Calculated properties

Ba8Zn7Rh(CO3)8F16 (Pm); r²SCAN (remark: the magnetic order is undecided); largest local moment 0.67 μB; saturation magnetisation μ_0M_s 0.01 T; E(lowest non-FM order) − E(FM) 0.0 meV per magnetic atom
rhombohedral Bi₁₅Sc₁₆HfS₄₈ (No. 146); r²SCAN (remark: the magnetic order is undecided); largest local moment 0.19 μB; saturation magnetisation μ_0M_s 0.01 T; E(lowest non-FM order) − E(FM) 0.0 meV per magnetic atom
Fe3Al2Ge (P63/mmc); r²SCAN; largest local moment 2.31 μB; saturation magnetisation μ_0M_s 0.00 T; spin polarization ratio at the Fermi energy (absolute value) 0.00 %; E(lowest non-FM order) − E(FM) -53 meV per magnetic atom
Ca5V3O13 (P63/m); r²SCAN; largest local moment 0.88 μB; saturation magnetisation μ_0M_s 0.00 T; E(lowest non-FM order) − E(FM) -12 meV per magnetic atom
triclinic Ca₈Ge₇VO₂₄ (No. 2); r2SCANh (remark: the magnetic order is undecided); largest local moment 0.78 μB; saturation magnetisation μ_0M_s 0.03 T; E(lowest non-FM order) − E(FM) 0.0 meV per magnetic atom
orthorhombic Sr₇Mg₁₆GaO₂₄ (No. 42); r²SCAN (remark: the magnetic order is undecided); largest local moment 0.13 μB; saturation magnetisation μ_0M_s 0.02 T
olivine-type NaGdGeO₄; r²SCAN (remark: the magnetic order is undecided); largest local moment 6.85 μB; saturation magnetisation μ_0M_s 0.00 T; E(lowest non-FM order) − E(FM) 0.0 meV per magnetic atom; vs measured: saturation moment per atom 1.01 μB (polycrystal, in a saturating field, 0.4 K, saturation magnetisation in fields up to 7 T)
orthorhombic LiTiVO₄ (No. 74); r2SCAN+U+rVV10; largest local moment 1.48 μB; saturation magnetisation μ_0M_s 0.00 T; E(lowest non-FM order) − E(FM) -8 meV per magnetic atom
tetragonal Ni₆InTe₂ (No. 107); r²SCAN (remark: the magnetic order is undecided); largest local moment 0.26 μB; saturation magnetisation μ_0M_s 0.00 T; spin polarization ratio at the Fermi energy (absolute value) 0.00 %; E(lowest non-FM order) − E(FM) 0.0 meV per magnetic atom
Fe2Pt3 (Fdd2); r²SCAN; largest local moment 3.36 μB; saturation magnetisation μ_0M_s 1.24 T; spin polarization ratio at the Fermi energy (absolute value) 51 %; E(lowest non-FM order) − E(FM) 47 meV per magnetic atom
monoclinic Eu₂Zn₂P₃ (No. 12); r2SCAN+rVV10; largest local moment 6.78 μB; saturation magnetisation μ_0M_s 1.14 T; spin polarization ratio at the Fermi energy (absolute value) 61 %; E(lowest non-FM order) − E(FM) 6 meV per magnetic atom
rhombohedral TaFe (No. 166); r²SCAN; largest local moment 2.61 μB; saturation magnetisation μ_0M_s 0.00 T; spin polarization ratio at the Fermi energy (absolute value) 0.00 %; E(lowest non-FM order) − E(FM) -29 meV per magnetic atom